crystal  space group  system  method  remark  result  experiment
HfNi$_2$Si$_2$  I4/mmm, tetragonal  -  SG4  -  DOS within ~0.2 eV of E$_F$ 0.525 states/eV per atom  -
HfNbRuZn  I4/mmm, tetragonal  +2.25% shear strain between [001] and [110]  MACE-MPA-0 (machine-learned potential)  doubtful: it relaxed to a cell whose proportions differ from the given one's by over 8%  lowest Γ-point phonon frequency excluding acoustic modes (imaginary reported as negative) 70.00 cm⁻¹  -
Sc$_2$SrSnO$_6$  R3, rhombohedral  -  r²SCAN  -  average volume per atom 12.9 Å^3/atom  -
W$_2$CoRu$_5$  I4/mmm, tetragonal  -  LDA  -  DOS within ~0.4 eV of E$_F$ 0.847 states/eV per atom  -
Ca2PdH4  I4/mmm  -  r²SCAN  -  m$_e$* 0.24 mₑ  -
α-vanadia  -  +4.5% uniaxial strain along [010]  HSE  doubtful: it relaxed to a cell whose proportions differ from the given one's by over 8%  calculated direct gap E$_g$,dir 4.027 eV; E$_{strained}$ − E$_{unstrained}$ 8.749 meV/atom; axial stress under uniaxial loading (tensile positive) 4.565 GPa  unstrained V2O5 (Pmmn): smallest direct gap 2.3 eV (powder, diffuse reflectance)
CeScSi  I4/mmm, tetragonal  -  GGA-PBEsol  -  DOS within ~0.2 eV of E$_F$ 3.071 states/eV per atom; spin polarization near the Fermi level 49.13 %; maximum spin magnetic moment on a single atom 0.679 μ_B  CeScSi (P-1): ordered moment 1.51 μB (for Ce, 1.5 K, neutron powder diffraction)
GaAl$_3$As$_3$Sb  P3m1, trigonal  +2.4% biaxial strain in the (0001) plane, other dimensions held  HSE  -  calculated direct gap E$_g$,dir 0.730 eV; E$_{strained}$ − E$_{unstrained}$ 14.09 meV/atom; avg. in-plane stress (+ = tension) 3.645 GPa  -